## Ba3C (P63/mcm)
PBE+D3(BJ) results
atomic volume: 44.6 Å³ per atom

## La2GeSiO7 (Cm, no. 8)
PBE results
atomic volume: 15.6 Å³ per atom

## ordered InSe0.875S0.125 (Pm, no. 6)
r2SCAN+D3(BJ) results
atomic volume: 29.2 Å³ per atom

## BaNa2S2 (P-3m1, no. 164)
PBEsol results
atomic volume: 26.4 Å³ per atom

## B2 InY
PET-MAD-S 1.6 (machine-learned potential) results
atomic volume: 26.5 Å³ per atom
experimental value: volume = 27.65 Å³/atom (diffraction)

## WAsSe4 (I41/a, no. 88)
PET-OMAD-S (machine-learned potential) results
atomic volume: 21.3 Å³ per atom

## Y2TaNbO8 (P2), +1.5% uniaxial strain along [010]
SevenNet-0 (machine-learned potential) results
atomic volume: 12.8 Å³ per atom

## MnFePdNi (P4mm, no. 99)
PET-OMat-S (machine-learned potential) results
atomic volume: 13.1 Å³ per atom

## Ga4As3 (R-3m, no. 166)
PBE results
atomic volume: 20.1 Å³ per atom

## CsCl-type MgTl, (001) biaxial strain, ε = +1.5%
AM05 results
atomic volume: 24.1 Å³ per atom
experimental value: unstrained MgTl (Pm-3m): volume = 23.88 Å³/atom (diffraction)

## InSn4 (Ccce, no. 68)
vdW-DF-C09 results
atomic volume: 28.5 Å³ per atom

## In3AsSb2 (I-4m2, no. 119)
r2SCAN results
atomic volume: 32.7 Å³ per atom